Calculated properties

When SrPtSb2 (space group Cmcm) is calculated with r²SCAN+rVV10, the E_f is -0.84 eV per atom.

When Ti2Be2C3 (space group P-3m1) is calculated with r²SCAN, the E_f is -0.68 eV per atom.

When Zr4BN3 (space group Pm-3m, cubic) is calculated with r²SCAN, the E_f is -1.67 eV per atom.

When Na4SrBi2 (space group R-3m) is calculated with HSE06+D3, the E_f is -0.65 eV per atom.

We ran r²SCAN+U on Cs2AgNiO4 (space group Amm2, orthorhombic) and found that its E_f is -1.03 eV per atom.

When BiScS3 (space group P2_1/m, monoclinic) is calculated with r²SCAN, the E_f is -1.28 eV per atom.

When tetragonal scheelite lutetium orthoniobate is calculated with r²SCAN, the E_f is -3.42 eV per atom.

When BiMnO3 (bismuth manganese trioxide) (space group R3, rhombohedral) is calculated with r²SCAN+U, the E_f is -1.68 eV per atom.

When SrSc4O6 (space group Cmcm, orthorhombic) is calculated with r²SCAN, the E_f is -3.43 eV per atom.

When Ag4CuI5 (space group P4/n) is calculated with r²SCAN+rVV10, the E_f is -0.23 eV per atom.

We ran r²SCAN+U on MoO3 (molybdic anhydride) (space group C2, monoclinic) and found that its E_f is -1.89 eV per atom. In the lab, MoO3 (Pnma) shows a formation enthalpy of -744.5 kJ/mol (powder, combustion calorimetry).

We ran r²SCAN on MnFeAs2 (space group C2/m) and found that its E_f is -0.23 eV per atom.

We ran r²SCAN on Nb2In7N (space group P-3m1, trigonal) and found that its E_f is -0.25 eV per atom.

We ran r²SCAN on Pt7Al3O6 (space group R-3m) and found that its E_f is -1.61 eV per atom.

When Pd5Au2O8 (space group Immm, orthorhombic) is calculated with r²SCAN, the E_f is -0.45 eV per atom.

We ran r²SCAN+U on TiW3O8 (space group P63mc) and found that its E_f is -2.17 eV per atom.

We ran r²SCAN on NiTaN2 (space group C2/m, monoclinic) and found that its E_f is -0.64 eV per atom.

We ran r²SCAN on stannite-type CuZn2GaS4 and found that its E_f is -0.84 eV per atom.

We ran r²SCAN+rVV10 on Ru2VIn (space group Fm-3m, cubic) and found that its E_f is -0.23 eV per atom.

We ran r²SCAN+rVV10 on Er2HfS5 (space group Pbam, orthorhombic) and found that its E_f is -2.14 eV per atom.

We ran HSE06+D3 on Cd2ZnO3 (space group Cmc2_1, orthorhombic) and found that its E_f is -1.18 eV per atom.

We ran r²SCANh on MgTe (magnesium telluride) (space group Fm-3m, cubic) and found that its E_f is -1.03 eV per atom. Experiment gives MgTe (phase not stated) a formation enthalpy of -50 kcal/mol (298 K).

We ran r²SCAN+U on K2ZnV2O7 (space group P4_2/mnm, tetragonal) and found that its E_f is -2.33 eV per atom.

When TiNi8Ga3 (space group Immm, orthorhombic) is calculated with r²SCAN, the E_f is -0.37 eV per atom.